DFT results

crystal	symmetry	system	method	calculated bandgap [eV]	experiment
NaCrN2	#122	ε_biax = +0.8% in the (001) plane	AM05	0.00	-
In3GaSe4	#6	-	revPBE+D3(BJ)	0.40	-
1T-SnSSe	-	-	GW (G₀W₀@PBE)	1.36	SnSSe (alloy, P-3m1): band gap = 1.59 eV (nanostructure, diffuse reflectance)
Ni2InSb	P21	-	DFT-r2SCAN	0.00	-
cubic PbTiO3	-	-	B3LYP	3.12	-
LaPd2Ge2	#139	uniaxial strain ∥ [001]: -1.5%	DFT-PBEsol	0.00	unstrained LaPd2Ge2 (I4/mmm): band gap = 0 eV (a metal, no gap)
Y3Sc2InN6	#156	-	DFT (LDA)	0.43	-
In4PAs3	P-43m	-	DFT (LDA)	0.00	-
Sr3Ti2RuO9	#123	-	DFT-HSE06	0.00	-
CsKBr2	#164	-	GW (G₀W₀@PBE)	6.65	-
In4AlP5	#44	at a pressure of 6 GPa	AM05	1.29	Al0.2In0.8P (P63mc): band gap = 1.8 eV (nanostructure, 300 K, broad cathodoluminescence peak assigned to the shell)
Mg8S7Se	#156	-	DFT-PBEsol	2.65	-
Fe3Co2Ni	#164	-	DFT (LDA)	0.00	-
Pd2GeSi	P4mm	+2.25% shear strain between [110] and [001]	DFT-PBE	0.00	-
Ge2ZrTiO6	#123	at a pressure of 2 GPa	DFT (LDA)	1.09	-
Sc3GaN4	Pm	-	LAK	1.79	-